[GFN1-xTB (tight binding)] Ga3Al3NAs5 (No. 6), uniaxial strain ∥ [001]: -1.2%: V/N = 21 Å³/atom
[GGA-PBEsol] PdNi3Ge4 (No. 6), uniaxial strain ∥ [100]: -1%: DOS within ~0.2 eV of E_F = 0.321 states/eV per atom, E_strained − E_unstrained = 0.739 meV per atom, uniaxial normal stress (compression negative) = -1.526 GPa
[GGA-PBEsol] Ta2S5 (Pmmn) (remark: doubtful): orientationally averaged electronic relative permittivity ε_r,∞ = 8.347, long-wavelength index of refraction (isotropic average) = 2.889
[PBE0] Si2GeSn (No. 25), uniaxial strain ∥ [001]: +3%: calculated minimum direct band gap = 1.597 eV
[r2SCAN meta-GGA] KNO3 phase IV (Pnma), +3% biaxial strain in the (001) plane: calculated minimum direct band gap = 3.468 eV
[GGA-PBE] willemite-II trisilicon tetranitride: calculated bandgap = 4.0 eV [measured: Si3N4 (amorphous): band gap = 5.0 eV (stoichiometric)]
[PET-OMat-S (machine-learned potential)] CoNi3 (No. 166): V/N = 11 Å³/atom
[WC] lead monotelluride (No. 194): calculated bandgap = 1.0 eV [measured: PbTe (cubic, Fm-3m): band gap = 0.31 eV (298 K)]
[GLLB-SC] Hg2MgZnS4 (P3m1), P3m1 order with 20% unlike pairs: calculated bandgap = 1.4 eV
[RPBE+U] Sr2TiNbO6 (Fm-3m), +1.5% uniaxial strain along [110]: DOS within ~0.2 eV of E_F = 0.213 states/eV per atom
[GGA-PBE] B2 NiMn (Pm-3m), -2% biaxial strain in the (001) plane (remark: doubtful): E_strained − E_unstrained = 0.551 meV per atom
[GGA-PBEsol] InAlB2Sb4 (Cm), -1% biaxial strain in the (001) plane: V/N = 24 Å³/atom
[MACE-MPA-0 (machine-learned potential)] NiRu2Zn (No. 123): lowest optical-branch frequency at the BZ center (negative for an imaginary mode) = 56.47 1/cm
[r2SCAN meta-GGA] AgCuCl2 (No. 156): hole eff. mass (directional harmonic avg.) = 1.180 m₀
[WC] VCoSi (No. 62): calculated bandgap = 0.0 eV
[GGA-PBE] V2OSeI2 (No. 99): V/N = 25 Å³/atom
[GGA-PBE] HfRuNiSi2 (No. 119): bulk resistivity × MFP, c direction = 8.904 10⁻¹⁶ Ω m²
[DFT-LDA] GeScSbTe4 (No. 119), uniaxial strain ∥ [001]: +1.5%: V/N = 30 Å³/atom
[GGA-PBEsol] CuBS2 (I-42d), +1.2% biaxial strain in the (001) plane: lattice constant a = 5.005 Å, length of lattice vector c = 8.893 Å, volumetric mass density = 4.128 g/cm³, mean nearest-neighbor separation = 2.022 Å, shortest S–neighbor distance in the first coordination shell = 1.943 Å, distance from S to its farthest first-shell neighbor = 1.943 Å [measured: unstrained CuBS2 (I-42d): a = 5.044, c = 8.947 Å (powder X-ray diffraction)]
[DFT-LDA] orthorhombic iron tetraboride: V/N = 7 Å³/atom [measured: volume = 7.28 Å³/atom (diffraction)]
[SevenNet-0 (machine-learned potential)] hafnium titanate (No. 113), biaxially strained by +1.2% in the (001) plane: E_strained − E_unstrained = 3.190 meV per atom, ⟨σ_∥⟩ (tension positive) = 3.578 GPa
[CHGNet 0.3.0 (machine-learned potential)] germanium(II) sulfide, nanosheet, both in-plane lattice constants changed by +0.5%: E_strained − E_unstrained = 0.188 meV per atom, mean in-plane 2D stress (positive = tensile) = 0.124 N/m
[GGA-PBEsol] WSi3O8 (C2) (remark: doubtful: a missing or small moment may come from starting with too little spin, or none): E_form = -2.5 eV/atom
[LAK] GaAlAsSb (No. 156), +3.6% [1-100]/[0001] shear strain: E_strained − E_unstrained = 3.575 meV per atom, τ_shear = 1.124 GPa
[vdW-DF2] NaAgLi2H8N4 (C2), +1.2% uniaxial strain along [001]: calculated minimum direct band gap = 2.834 eV
[B3PW91] Ge4SSe2Te (No. 6), uniaxial strain ∥ [010]: -0.75%: calculated bandgap = 1.5 eV
[GGA-PBE] C (Fd-3m), +1.2% biaxial strain in the (001) plane: lowest optical-branch frequency at the BZ center (negative for an imaginary mode) = 1278 1/cm
[GGA-PBEsol] Sc2InGaO6 (No. 164), biaxially strained by +1.6% in the (0001) plane: (0001) out-of-plane strain = -1.079 %
[DFT-LDA] Nb4Te3SSe4, nanosheet, uniaxial strain ε_xx = +0.8%, x ∥ shortest lattice vector: mean nearest-neighbor separation = 2.563 Å, thickness between the outermost atoms = 3.545 Å, shortest Se–neighbor distance in the first coordination shell = 2.553 Å, distance from Se to its farthest first-shell neighbor = 2.587 Å, in-plane transverse strain = -0.020 %
[GGA-PBEsol] Au3Sb4Sn2 (P-3m1): DOS within ~0.2 eV of E_F = 0.387 states/eV per atom
[PBE+D3] silicon(IV) oxide (No. 46) (remark: doubtful: it relaxed to a cell whose proportions differ from the given one's by over 8%): V/N = 17 Å³/atom [measured: SiO2 (P3221): volume = 12.56 Å³/atom (diffraction)]
[r2SCAN meta-GGA] Nd2MnO4 (No. 69): net magnetization = 0.0 μB per atom